compound & space group & system & theory & remark & result & lab value \\
\hline
MnFe7 & Fm-3m & - & HSE12s & - & density of states N(E) averaged over approximately EF ± 0.2 eV 0.512 states/eV per atom; DOS spin polarization near EF -64.25 %; maximum site-projected spin moment 4.152 μB & - \\
Mo3CrV8 & C2/m, no. 12 & +1% isotropic strain within the (100) plane & DFT-r2SCAN & - & density of states N(E) averaged over approximately EF ± 0.4 eV 1.157 states/eV per atom; energy relative to the unstrained structure 2.897 meV/atom; mean biaxial stress (tension positive) 2.951 GPa & - \\
CuZnMg5Ca & C2, no. 5 & - & DFT-r2SCAN & - & unit-cell parameter a 9.265 Å; b-axis lattice constant 10.50 Å; unit-cell edge length c 4.026 Å; mass density 2.734 g cm⁻³; average nearest-neighbor distance ⟨dNN⟩ 2.781 Å & - \\
Ru3Nb3Ge2Si & P31m, no. 157 & - & mBEEF & - & density of states N(E) averaged over approximately EF ± 0.2 eV 0.579 states/eV per atom & - \\
Ru2GdGeC & Cmcm, no. 63 & - & DFT-r2SCAN & - & density of states N(E) averaged over approximately EF ± 0.2 eV 0.498 states/eV per atom; DOS spin polarization near EF -0.18 %; maximum site-projected spin moment 6.990 μB & - \\
MnPt6Fe5 & Cmmm, no. 65 & - & PET-OMat-S (machine-learned potential) & - & lowest Γ-point phonon frequency excluding acoustic modes (imaginary reported as negative) 71.24 1/cm & - \\
Sn3Mg4S7 & Imm2, no. 44 & external pressure of 1.5 GPa & DFT-HSE06 & - & calculated smallest direct gap 1.061 eV & - \\
PtCo3Al4 & Im-3m & - & OFR2 & - & total magnetic moment per atom 0.2 μB/atom & - \\
MgCs2ClI3 & Immm, no. 71 & - & DFT-r2SCAN & - & Voigt–Reuss–Hill shear modulus 5.89 GPa; Young's modulus (Voigt–Reuss–Hill average) 15.70 GPa; isotropic Poisson ratio (VRH) 0.333; polycrystalline P-wave velocity 2.426 km s⁻¹; transverse wave speed cT in a polycrystalline solid 1.213 km s⁻¹ & - \\
Al4Zr2C5 & R-3m & -1.5% biaxial strain in the (10-10) plane & DFT-r2SCAN & - & lattice strain Δd/d0 of the (10-10) planes 0.790 % & - \\
CaCr2S4 & P2/m & spins up-up-down & DFT-HSE06 & - & calculated energy gap 2.0 eV & - \\
GaNi2Ca & P63/mmc, no. 194 & - & PBEsol+DMFT & - & largest screened d-shell local moment in the paramagnetic phase 0.055 μB; largest equal-time local magnetic moment of any d shell 0.949 μB; m*/m_band 1.259 & - \\
AuMgCaSi2 & I-4m2, no. 119 & - & DFT-PBEsol & - & density of states N(E) averaged over approximately EF ± 0.2 eV 0.213 states/eV per atom; Voigt–Reuss–Hill shear modulus 48.56 GPa; Young's modulus (Voigt–Reuss–Hill average) 121.2 GPa; elastic constant C11 134.9 GPa; elastic constant C12 43.25 GPa; elastic constant C13 50.13 GPa & - \\
Mn2VGe & P4/mmm, no. 123 & - & TM & - & volume per atom 12 Å^3/atom & - \\
Ga2Ti2Fe & P4/mbm, no. 127 & +3% isotropic strain within the (001) plane & DFT-PBEsol & - & lattice strain Δd/d0 of the (001) planes -3.070 % & - \\
Pb6V2Nb & C222, no. 21 & - & SOGGA & doubtful: it includes the strain energy of another functional's geometry & formation energy from the elements 0.5 eV atom⁻¹ & - \\
NbSr2N3 & C2/c, no. 15 & - & DFT-PBEsol & - & volume per atom 17 Å^3/atom & - \\
Bi2TeO6 & Cmce, no. 64 & - & DFT-HSE06 & - & calculated energy gap 2.8 eV & - \\
copper(II) molybdate & C2/c, no. 15 & - & DFT-r2SCAN & doubtful: it includes the strain energy of another functional's geometry & formation energy from the elements -1.6 eV atom⁻¹ & CuMoO4 (P-1): formation enthalpy = -225 kcal/mol, or -1.63 eV/atom (298 K) \\
AlMn3Nb2 & P4/mmm, no. 123 & - & PET-OMat-S (machine-learned potential) & - & Voigt–Reuss–Hill shear modulus 75.61 GPa; Young's modulus (Voigt–Reuss–Hill average) 196.5 GPa; elastic constant C11 271.1 GPa; elastic constant C12 104.3 GPa; elastic constant C13 103.0 GPa; elastic constant C33 308.0 GPa & - \\
Al6Co5 & Immm, no. 71 & - & r2SCAN+rVV10 & - & volume per atom 12 Å^3/atom & - \\
Ni2Ir2Ru3 & R-3m, no. 166 & +2% isotropic strain within the (10-10) plane & DFT-HSE06 & - & calculated energy gap 0.0 eV & - \\
CrHf4N4 & I4/m, no. 87 & - & BLYP & - & density of states N(E) averaged over approximately EF ± 0.2 eV 0.302 states/eV per atom; DOS spin polarization near EF -38.54 %; maximum site-projected spin moment 0.670 μB & - \\
tetragonal strontium hafnate & - & +1.5% uniaxial deformation along [110], cell otherwise fixed & DFT-HSE06 & - & calculated smallest direct gap 5.607 eV; energy relative to the unstrained structure 2.672 meV/atom; uniaxial stress (tension positive) 4.463 GPa & SrHfO3 (Pnma): band gap = 6.1 eV (film, spectroscopic ellipsometry) \\
Sn2HgNiU2 & P-6m2, no. 187 & - & DFT-PBEsol & - & volume per atom 21 Å^3/atom & - \\
CdIn2Te2 & P21/m, no. 11 & - & DFT (LDA) & doubtful: it includes the strain energy of another functional's geometry & formation energy from the elements -0.2 eV atom⁻¹ & - \\
V3SnO8 & P2 & +2.25% biaxial strain in the (100) plane & DFT-r2SCAN & - & unit-cell parameter a 4.429 Å; b-axis lattice constant 5.633 Å; unit-cell edge length c 5.049 Å; mass density 5.267 g cm⁻³; average nearest-neighbor distance ⟨dNN⟩ 1.873 Å; minimum first-shell distance around V 1.821 Å & - \\
Nb2Pb4O9 & P63/m, no. 176 & using the Ba4Nb2O9 cell parameters & LC-ωPBE & - & calculated energy gap 8.5 eV & - \\
Al2GaSb3 & P3m1, no. 156 & P3m1 ordering, 17% unlike pairs & DFT-PBEsol & - & ΔE relative to the P63mc configuration -0.777 meV/atom & - \\
Mg3Cd3TeS3Se2 & Cm, no. 8 & - & DFT-PBEsol & - & formation energy from the elements -0.9 eV atom⁻¹ & - \\
Ta7Cu6 & R-3m & - & ADP (force field) & - & Voigt–Reuss–Hill shear modulus 38.55 GPa; Young's modulus (Voigt–Reuss–Hill average) 108.4 GPa; elastic constant C11 234.8 GPa; elastic constant C12 143.1 GPa; elastic constant C13 151.9 GPa; elastic constant C33 448.8 GPa & - \\
NaKRbP & P63mc, no. 186 & - & SOGGA & - & formation energy from the elements -0.2 eV atom⁻¹ & - \\